[r²SCAN+D3(BJ)] C6I2N4S2 (P2_1/c), pressurized to 6 GPa: volume per atom = 14 Å3/atom
[PBEsol] Fe (Fm-3m), noncollinear tetrahedral spin configuration: volume per atom = 10 Å3/atom [experiment: Fe (Im-3m): volume = 11.70 Å³/atom (8 K, diffraction)]
[SevenNet-0 (machine-learned potential)] CrHfMo2N4 (P3m1): volume per atom = 10 Å3/atom
[EAM (force field)] AlCuTi2 (Pmmm), under biaxial strain of +1.5% in the (001) plane (remark: doubtful: it relaxed to a cell whose proportions differ from the given one's by over 8%): volume per atom = 16 Å3/atom